Calculated properties

SnCl2 (P-3m1) by LDA → G_Hill 9.55 GPa, modulus of elasticity (Hill average) 25.18 GPa, ν_VRH 0.318
InSc4N5 (No. 12) by PBE → density 5.115 g/cm3, average nearest-neighbor distance ⟨dNN⟩ 2.233 Å, unit-cell edge length a 10.66 Å, lattice parameter b 3.230 Å, c-axis length 7.884 Å, lattice angle β of the conventional cell 119.3 deg
Hf4Hg3SnO12 (No. 204) by MACE-MPA-0 (machine-learned potential) → G_Hill 58.92 GPa, modulus of elasticity (Hill average) 158.7 GPa, C11 292.8 GPa, C12 112.4 GPa, C44 44.01 GPa, ν_VRH 0.347
Al2AsN (Cm) by revTPSS → electronic DOS in a window of about ±0.2 eV centered on the Fermi energy 0.033 states/eV per atom
PbSe (lead monoselenide), atomically thin sheet by HSE06 → IP 4.63 eV
NbZrLaKO6 (No. 216) by PBEsol → volume 13.4 Å³/atom
cubic BaTiO3 (Pm-3m), -1.2% uniaxial strain along [111] by PBEsol → strain-induced change in total energy 1.711 meV/atom, longitudinal stress in uniaxial tension (+) or compression (−) -3.758 GPa
Fe3P (I-4), +0.5% uniaxial strain along [001] by PET-OMat-S (machine-learned potential) → volume 11.2 Å³/atom
rhombohedral bismuth iron oxide (No. 161), P = 8 GPa by MACE-MPA-0 (machine-learned potential) → volume 12.2 Å³/atom [expt.: BiFeO3 (R3c) at ambient pressure: volume = 12.36 Å³/atom (296 K, diffraction)]
CsGeBr3 (cesium tribromogermanate) (No. 221), lattice parameters set to CsSnBr3 values by PBEsol0 → calculated VBM–CBM gap 2.63 eV
Cu2PtCo (No. 99) by EAM (force field) → volume 12.1 Å³/atom
cubic diamond (carbon), under biaxial strain of -3% in the (001) plane, other dimensions fixed by PBEsol → average nearest-neighbor distance ⟨dNN⟩ 1.509 Å, shortest C–neighbor distance in the first coordination shell 1.509 Å, d_max from C to its first coordination shell 1.509 Å
GaNi2 (No. 194) by MACE-MPA-0 (machine-learned potential) → volume 11.9 Å³/atom
Co2FeSi6 (No. 164), [0001] axis strained uniaxially by +1% by PET-OMat-S (machine-learned potential) → strain-induced change in total energy 0.664 meV/atom, longitudinal stress in uniaxial tension (+) or compression (−) 1.558 GPa
NaFeO2 (sodium ferrite) (No. 12), under uniaxial strain of +2% in the [001] direction, other dimensions fixed by r2SCAN (remark: doubtful) → strain-induced change in total energy 2.318 meV/atom, longitudinal stress in uniaxial tension (+) or compression (−) 3.852 GPa
BaSb2O6 (barium metaantimonate) (No. 162) by MACE-MPA-0 (machine-learned potential) → volume 16.4 Å³/atom [expt.: volume = 15.59 Å³/atom (294 K, diffraction)]
TiHfS4 (No. 115) by PBEsol (remark: doubtful: it includes the strain energy of another functional's geometry) → ΔEf -1.26 eV per atom
Ti3HfO8 (No. 111) by r2SCAN → ΔEf -3.35 eV per atom
GaCoCr2 (No. 225), P = 3 GPa by RPBE → total magnetic moment per atom 1.47 μ_B/atom
SiGe (P3m1) by WC (remark: doubtful: it includes the strain energy of another functional's geometry) → ΔEf 0.02 eV per atom
MgAgZnSn (F-43m) by PBEsol → unit-cell edge length a 6.749 Å, density 6.834 g/cm3, average nearest-neighbor distance ⟨dNN⟩ 2.922 Å
PbPdO2 (Imma), +1.5% uniaxial strain along [001] by PBE (remark: doubtful) → electronic DOS in a window of about ±0.2 eV centered on the Fermi energy 0.058 states/eV per atom
cubic sodium magnesium trifluoride by SevenNet-l3i5 (machine-learned potential) → aggregate compressional wave velocity VP 6.597 km s⁻¹, transverse elastic wave velocity in the polycrystal 3.838 km s⁻¹, Debye temperature from elastic constants 548.3 K
Hf5Zr2N7 (C2/m), at 9 GPa by vdW-DF-cx → calculated VBM–CBM gap 0.00 eV
Si2GeSn (No. 6), +4.5% (010) biaxial strain by GFN1-xTB (tight binding) (remark: without LO-TO splitting) → ω_max(Γ) 430 1/cm
ReTiS2Te2 (No. 156) by r2SCAN+D3(BJ) → ΔEf -0.59 eV per atom
TaBaO3 (No. 221) by r2SCAN → volume 13.7 Å³/atom
InBAl2As4 (No. 6) by rev-vdW-DF2 (remark: doubtful) → average electron effective mass 0.25 m0
EuNi2Ge2 (I4/mmm), -1% uniaxial strain along [110] by PBE → average lateral strain 0.346 %
HgNiCl4, sheet by r2SCAN+rVV10 → IP 7.50 eV
SnCuAg2 (No. 156) by MACE-MPA-0 (machine-learned potential) → C44 15.59 GPa, ν_VRH 0.405, aggregate compressional wave velocity VP 3.112 km s⁻¹, transverse elastic wave velocity in the polycrystal 1.242 km s⁻¹, Debye temperature from elastic constants 157.2 K
Ti2YCsO6 (No. 123) by PBE → volume 12.5 Å³/atom